DFT results

* InAl5P2As4 (space group Cm, no. 8), with the lattice vectors of InAl5P2Sb4: mBJ calculated smallest direct gap 1.315 eV
* Hf9Cd3CN2 (space group P-3m1, no. 164): SevenNet-0 (machine-learned potential) formation energy -0.7 eV per atom
* bismuthinite (Bi2S3): rev-vdW-DF2 hole mass (harmonic mean over directions) 1.643 m_e
* CuPtNi2Al2 (space group Amm2, no. 38): MACE-MPA-0 (machine-learned potential) volume 13 Å³ per atom
* ZnGe2O5 (space group C2/c, no. 15): r2SCAN (remark: doubtful) hole mass (harmonic mean over directions) 2.422 m_e
* BaZrN2 (space group R-3m, no. 166), (10-10) in-plane biaxial strain of +0.8%: r2SCAN strain normal to the (10-10) plane -0.426 %
* Co2Si3Ge (space group Pn-3m, no. 224): HSE06 calculated band gap 0.0 eV
* Ti3Cu (space group Pm-3m, no. 221), (110) in-plane biaxial strain of +1%: EAM (force field) volume 17 Å³ per atom [experimental value: unstrained Ti3Cu (P4/mmm): volume = 15.53 Å³/atom (diffraction)]
* C12H12N2Te2 (space group P-1, no. 2): HISS calculated band gap 2.4 eV
* Ba2PtPdSi4 (space group Amm2, no. 38): MACE-MPA-0 (machine-learned potential) formation energy -0.6 eV per atom
* YIn2As3 (space group I4/mmm): HSE06 (remark: doubtful: it includes the strain energy of another functional's geometry) formation energy -0.6 eV per atom
* Zr5Ti3Co2Ag6 (space group I4mm, no. 107), under 5 GPa pressure: r2SCAN (remark: doubtful) net magnetic moment 0.3 μB per atom
* Rh7Ag (space group Fm-3m, no. 225): GFN1-xTB (tight binding) (remark: without LO-TO splitting) highest zone-center phonon frequency 220 cm⁻¹
* Ba2NiP2 (space group I4/mmm, no. 139), under 2 GPa pressure: r2SCAN change in volume -5.349 %
* PtPdGe2Si2 (space group R-3m, no. 166): r2SCAN formation energy -0.2 eV per atom
* Na2TlInBr4 (space group Imma): PBEsol (remark: doubtful) hole mass (harmonic mean over directions) 1.754 m_e